monoclinic MoReS4 (Cm) was studied in DFT (LDA), where its D(E) averaged from about 0.2 eV below to about 0.2 eV above EF equals 0.438 states/eV per atom. orthorhombic TiTaGe2 (Amm2) was studied in DFT (PBEsol), where its density of states at the Fermi level equals 0.440 states/eV per atom, its mean carrier speed at the Fermi energy equals 6.310 10⁵ m/s, its shear modulus (VRH average) equals 47.68 GPa, its Hill-averaged Young's modulus equals 129.9 GPa, its Poisson's ratio (Hill) equals 0.362 and its polycrystalline longitudinal elastic wave velocity vl equals 4.782 km/s. tetragonal BiInO2Te (I4mm) was studied in SevenNet-0 (machine-learned potential) (remark: without LO-TO splitting), where its highest phonon wavenumber at q = 0 (without LO–TO splitting) equals 432 cm-1. A sheet of NbTeSe was studied in hybrid DFT (HSE06) (remark: doubtful: this k-mesh is coarse for a metal), where its workfunction equals 5.35 eV. Within DFT (r2SCAN), Al4P3As (R3m) (+4.5% shear strain between [0001] and [11-20]) is found to have a calculated minimum direct band gap of 2.342 eV. cubic ZnO (F-43m) was studied in DFT (PBE), where its atomic volume equals 12.3 Å³/atom. In experiments on ZnO (P63mc), the volume is 11.90 Å³/atom (293 K, diffraction). hexagonal FeSb (P63/mmc) was studied in DFT (r2SCAN), where its D(E) averaged from about 0.2 eV below to about 0.2 eV above EF equals 1.124 states/eV per atom, its mean carrier speed at the Fermi energy equals 2.483 10⁵ m/s, its spin polarization near the Fermi level equals -57.53 % and its highest spin moment of any atom equals 2.192 Bohr magnetons. orthorhombic TiNbGe2 (Cmmm) (-0.5% (001) biaxial strain) was studied in DFT (r2SCAN), where its D(E) averaged from about 0.2 eV below to about 0.2 eV above EF equals 0.485 states/eV per atom, its mean carrier speed at the Fermi energy equals 4.396 10⁵ m/s, its strain-induced change in total energy equals 0.489 meV/atom and its average in-plane stress (tensile positive) equals -0.916 GPa. Within DFT (PBE), Li7NbO6 (R3) is found to have a hole effective mass (harmonic mean over directions) of 1.196 mₑ. MgCd4ZnS6 (P3m1) (-2.4% biaxial strain in the (10-10) plane) was studied in DFT (PBEsol), where its conduction-band effective mass equals 0.16 mₑ. Within LDA+U, cubic BaTiO3 (Pm-3m) (same cell size and shape as SrTiO3) is found to have a calculated minimum direct band gap of 2.240 eV. Measurements on unstrained BaTiO3 (Pm-3m) find a band gap of 3.41 eV (thermal gap from high-temperature equilibrium conductivity (above 600 C), conductivity minimum vs PO2). Within LAK, tetragonal ScAsO4 (I-4) is found to have a calculated minimum direct band gap of 5.085 eV. monoclinic InGaAlSb3 (Cm) was studied in DFT (r2SCAN), where its polycrystalline longitudinal elastic wave velocity vl equals 4.176 km/s, its transverse acoustic velocity vT in polycrystalline form equals 2.388 km/s and its θD from the mean sound velocity equals 251.3 K. Within r²SCANh, tetragonal Ti2CO2 (I-4m2) (same cell size and shape as Ge2CO2) is found to have a calculated electronic band gap of 1.96 eV. D023 ZrAl3 (I4/mmm) (7.5 GPa) was studied in DFT (r2SCAN), where its D(E) averaged from about 0.2 eV below to about 0.2 eV above EF equals 0.246 states/eV per atom and its m.p. equals 2247 K. Measurements on ZrAl3 (I4/mmm) at ambient pressure find a melting point of 1853 K. Pb2TiHfO6 (P4/mmm) was studied in PBE0, where its calculated minimum direct band gap equals 3.569 eV. monoclinic InAl2Sb3 (Cm) (Cm chemical order, 44% hetero-pairs) was studied in DFT (PBE), where its D_calc equals 4.595 g/cm3, its average nearest-neighbor distance ⟨dNN⟩ equals 2.719 Å, its lattice parameter along the a axis equals 23.34 Å, its b-axis lattice constant equals 4.507 Å, its lattice parameter c equals 7.780 Å and its conventional-cell β equals 109.4 degrees. SiGe (P-3m1) was studied in DFT (LDA), where its minimum optical phonon frequency ω_min at the Γ point (imaginary modes negative) equals 50.51 cm-1. GeSi5 (P3m1) was studied in MS2, where its calculated minimum direct band gap equals 2.046 eV. Within r²SCAN+SOC, trigonal ScSbTe3 (P3m1) (remark: doubtful: it includes the strain energy of another functional's geometry) is found to have an E_f of -0.60 eV atom⁻¹. orthorhombic ScVSi2 (Pmn21) was studied in DFT (PBE), where its atomic volume equals 15.4 Å³/atom. Within DFT (LDA), cubic V2GaO4 (Fd-3m) (+2% (110) biaxial strain) is found to have an atomic volume of 9.8 Å³/atom. Within vdW-DF, monoclinic In2PAs (Cm) (remark: doubtful: it includes the strain energy of another functional's geometry) is found to have an E_f of -0.24 eV atom⁻¹. Within DFT (PBEsol), orthorhombic NaLiFe2F6 (Amm2) (spin-polarized, FM) is found to have a highest spin moment of any atom of 3.643 Bohr magnetons.